DFT results

- Ba2LaCu2TaO8 (No. 123), neutral La-on-Ba antisite, 28-atom cell: DFT-PBE average outward relaxation of the first-neighbor shell around the defect -0.073 angstrom, largest atomic shift in the host crystal 0.146 angstrom
- TaRu3 (No. 221), Au-for-Ru substitution, 1 in 24: SevenNet-0 (machine-learned potential) ΔE_sub 0.69 eV
- AsP (No. 160), (11-20) facet, 21.8 Å film: DFT-PBE IP 4.82 eV
- half-Heusler LiInSn, Ge-for-In substitution, 1 in 8: DFT-PBE ΔE_sub 0.71 eV
- AgBiCrMoO8 (No. 82): DFT-r2SCAN me* 1.75 m0
- PbTe, sheet: PBE0@PBE IP 5.03 eV
- defect chalcopyrite HgGa2Se4, neutral Ga vacancy (site 2 of 2), 35-atom cell: r2SCAN+D3(BJ) theoretical width of the largest electronic gap close to EF 0.747 eV, theoretical HOMO-LUMO gap 0.000 eV [measured: undoped HgGa2Se4 (I-4): band gap = 1.95 eV]
- Pd, (001) facet, 9.8 Å film: DFT-r2SCAN surface energy 1.73 J m-2 [measured: Pd (fcc, Fm-3m): mean surface energy = 2.1 J/m²]